Computed values

HfGeO4 (hafnium germanate) (P-4m2), keeping the HfVO4 lattice by revTPSS => theoretical smallest direct gap 1.118 eV
ordered Ge1.5Si1.5N4 (R3) by RPBE => theoretical smallest direct gap 3.277 eV
MgZnO2 (P3m1) by GW (G₀W₀@PBE) => theoretical smallest direct gap 3.453 eV [experiment: MgZnO2 (alloy, P63mc): band gap = 4.5 eV (film)]
InGaAl2N4 (Pm) by GW (G₀W₀@PBE) => theoretical smallest direct gap 2.782 eV
CdZn3Se3Te (Cm), -3.6% uniaxial strain along [010] by HSE06@PBE => theoretical smallest direct gap 0.971 eV
InB2AlP4 (Amm2), -1% uniaxial strain along [001] by AM05 => theoretical smallest direct gap 0.310 eV
wurtzite CdSe (P63mc) by PBE0@PBE => theoretical smallest direct gap 2.203 eV [experiment: band gap = 1.74 eV (α, 298 K)]
WSSe (P-6m2), -3% biaxial strain in the (0001) plane, other dimensions held by GFN1-xTB (tight binding) => theoretical smallest direct gap 1.763 eV [experiment: WSSe (alloy, P63/mmc): optical gap = 1.77 eV (1 layer, micro-photoluminescence peak)]
In2SiGeO7 (Cm), keeping the Y2SiGeO7 lattice by AM05 => theoretical smallest direct gap 1.704 eV
SrLaInO4 (I4mm) by PBE0@PBE => theoretical smallest direct gap 5.803 eV
InTe (indium monotelluride) (R3m), +1.2% (0001) biaxial strain by HSE06@PBE (remark: doubtful: the gap is so narrow that the bands may be crossed or inverted) => theoretical smallest direct gap 0.118 eV [experiment: unstrained InTe (tetragonal TlSe-type, I4/mcm): band gap = 0.4 eV (77 K, scanning tunnelling spectroscopy)]
PbSn4S5 (I4/mmm) by HSE06 (remark: doubtful: the gap is so narrow that the bands may be crossed or inverted) => theoretical smallest direct gap 0.125 eV
ordered Hg0.5Zn0.5S (P3m1) by GW (G₀W₀@PBE) => theoretical smallest direct gap 1.089 eV
Ag2GaAlS4 (I-4), +1.6% (001) biaxial strain by PBEsol => theoretical smallest direct gap 1.364 eV
Sn2ZrTiO6 (Amm2) by HSEsol => theoretical smallest direct gap 2.694 eV
ordered Ge0.25Si0.75 (P3m1) by HSEsol => theoretical smallest direct gap 1.361 eV
Pb2SSe (P4/nmm) by HSE06 => theoretical smallest direct gap 0.730 eV [experiment: PbS0.5Se0.5 (alloy, Fm-3m): band gap = 0.33 eV (300 K)]
GeSi5 (Imm2) by PBEsol => theoretical smallest direct gap 0.916 eV
TeMoO6 (P4/mmm) by PBE (remark: doubtful: the gap is so narrow that the bands may be crossed or inverted) => theoretical smallest direct gap 0.999 eV
InGaSSe, 2D sheet, -1% in-plane biaxial strain by PBE0@PBE => theoretical smallest direct gap 3.459 eV
ordered AlP0.6As0.4 (I-4m2) by AM05 => theoretical smallest direct gap 1.502 eV
MgCd2STe2 (Imm2), +2% (100) biaxial strain by HSE06@PBE => theoretical smallest direct gap 1.327 eV
2H-tin disulfide (P-3m1) by HSEsol => theoretical smallest direct gap 2.564 eV [experiment: smallest direct gap = 2.88 eV (optical measurement)]
NaCl-type cesium iodide, +3% (111) biaxial strain by HSE06@PBE => theoretical smallest direct gap 4.832 eV [experiment: unstrained CsI (Pm-3m): band gap = 6.2 eV]
PbSrTi2O6 (P4mm) by HSE06 => theoretical smallest direct gap 3.938 eV
HfSnGe4Si2O16 (Cm) by revPBE => theoretical smallest direct gap 2.031 eV
ordered Ge0.875Si0.125 (C2/m), +1% (001) biaxial strain by HSE06@PBE => theoretical smallest direct gap 0.717 eV
beta-silicon carbide by HSE03 => theoretical smallest direct gap 5.487 eV [experiment: smallest direct gap = 6.0 eV (cubic, 300 K)]
BaCaTi2O6 (Fm-3m) by HSE03 => theoretical smallest direct gap 3.055 eV
GaAlN2 (P3m1), -2.25% uniaxial strain along [0001] by r²SCAN => theoretical smallest direct gap 3.286 eV
NaLiLa2Hf4O12 (P1) by PBEsol+U => theoretical smallest direct gap 3.792 eV
KSbO3 (potassium metaantimonate) (Pnma), -1.2% (100) biaxial strain by HSE06@PBE (remark: doubtful: a single step from semilocal orbitals may not be sound here) => theoretical smallest direct gap 0.591 eV